Calculated properties

Cr2GaCsO8 (space group P-3m1, no. 164) | DFT-HSE06 | theoretical band gap 3.87 eV
RbICl2 (rubidium dichloroiodate) (space group R-3m, no. 166) | G0W0 with spin-orbit coupling | theoretical band gap 4.49 eV
Li3PO4 (space group Pnma) | DFT-r2SCAN | theoretical band gap 6.70 eV [measured: optical gap 8.37 eV (single crystal, 78 K, optical absorption edge at K = 100 cm-1)]
Zn2ZrO4 (space group R-3m) | DFT-HSE06 | theoretical band gap 4.16 eV
Na3YB2O6 (space group P212121, no. 19) | DFT-r2SCAN | theoretical band gap 4.22 eV
ZrSCl6 (space group P-1, no. 2) | an optimally tuned hybrid with spin-orbit coupling | theoretical band gap 5.81 eV
TiHfBr4 (space group Pmmn, no. 59) | DFT-HSE06 | theoretical band gap 0.94 eV
KGeSiH (space group P3m1) | DFT-HSE06 | theoretical band gap 2.20 eV
Ge3TeI2Br2 (space group C2, no. 5) | DFT-HSE06 | theoretical band gap 1.90 eV
YTe (space group P63/mmc) | DFT-r2SCAN | theoretical band gap 0.00 eV [measured: YTe (Fm-3m): band gap 0 eV (a metal, no gap)]
MgSiH6 (space group R-3, no. 148) | DFT-r2SCAN | theoretical band gap 2.51 eV
CaTiF6 (calcium fluorotitanate) (space group Fm-3m, no. 225) | DFT-HSE06 | theoretical band gap 7.06 eV
Rb2ThO3 (space group C2/m) | DFT-HSE06 | theoretical band gap 4.83 eV
Ga5Au2Sr (space group P4mm, no. 99) | DFT-r2SCAN | theoretical band gap 0.00 eV
IrRhBaP2 (space group P3121, no. 152) | DFT-HSE06 | theoretical band gap 0.29 eV
rhombohedral stannous telluride | DFT-HSE06 | theoretical band gap 0.32 eV [measured: SnTe (NaCl type, Fm-3m): band gap 0.18 eV (300 K)]